DFT results

With DFT (PBEsol), we obtain for substitutional As on the S site in AgBaNaS₄Sn (I4̄) (6.25% As doping) a calculated largest gap near EF of 0.786 eV and a calculated highest occupied to lowest unoccupied eigenvalue gap of 0.047 eV. With GW (G0W0@HSE06), we obtain for Mn substituting for Si (6-fold site) in BaSi4O9 (P-6c2) (1 in 8) a calculated largest gap near EF of 5.880 eV and a calculated highest occupied to lowest unoccupied eigenvalue gap of 5.880 eV. With HSEsol, we obtain for neutral antisite N on the Br sublattice in Ba₂BrCIN₂ (Cm) (28-atom simulation cell) a calculated largest gap near EF of 2.748 eV, a calculated highest occupied to lowest unoccupied eigenvalue gap of 2.748 eV, a total magnetization of the cell of 2 μB and a largest local spin magnetic moment μ_spin of 1.811 μB. With HISS, we obtain for a neutral vacancy on the Zn sublattice (site 3 of 7) in CdO₈Zn₇ (P3m1) (48-atom simulation cell) (remark: doubtful) a calculated largest gap near EF of 1.838 eV and a total magnetization of the cell of 2 μB. Experiment gives undoped CdSnO3 (Pnma) a band gap of 3.0 eV (powder). With DD-r2SCANH, we obtain for substitutional Si on the Sn site in perovskite cadmium metastannate (1 out of 8) a calculated largest gap near EF of 3.391 eV and a calculated highest occupied to lowest unoccupied eigenvalue gap of 3.391 eV. Calculations on substitutional P on the S site (site 2 of 2) in Cd₅OS₄ (I4̄m2) (1 out of 12) with hybrid DFT (HSE06) yield a calculated largest gap near EF of 0.854 eV, a calculated highest occupied to lowest unoccupied eigenvalue gap of 0.854 eV, a total magnetization of the cell of 1 μB and a largest local spin magnetic moment μ_spin of 0.444 μB. Calculations on a neutral N vacancy (site 1 of 6) in Mg3Y2Si3N8 (Pm) (32-atom cell) with DFT (PBEsol) yield a calculated largest gap near EF of 0.713 eV and a calculated highest occupied to lowest unoccupied eigenvalue gap of 0.000 eV. Calculations on Ca3Sb2S4Te2 (C2/m) with LC-ωPBE yield a calculated largest gap near EF of 5.649 eV and a calculated highest occupied to lowest unoccupied eigenvalue gap of 5.649 eV. With r2SCAN+rVV10, we obtain for a neutral Po-on-Cd antisite in CdPo (F-43m) (32-atom cell) a calculated largest gap near EF of 0.358 eV and a calculated highest occupied to lowest unoccupied eigenvalue gap of 0.000 eV. With hybrid DFT (HSE06), we obtain for Cd₅S₆Zn (R3) a calculated largest gap near EF of 2.335 eV and a calculated highest occupied to lowest unoccupied eigenvalue gap of 2.335 eV. With HSE06+D3(BJ), we obtain for a neutral Cu interstitial in NbTeBr3 (P2/c) (40-atom cell) (remark: doubtful) a calculated largest gap near EF of 0.933 eV and a calculated highest occupied to lowest unoccupied eigenvalue gap of 0.933 eV. Calculations on substitutional N on the O site (site 4 of 7) in Mg₄O₇Zn₃ (Imm2) (7.14% N doping) with GW (G0W0@r2SCAN) yield a calculated largest gap near EF of 2.182 eV and a calculated highest occupied to lowest unoccupied eigenvalue gap of 1.502 eV.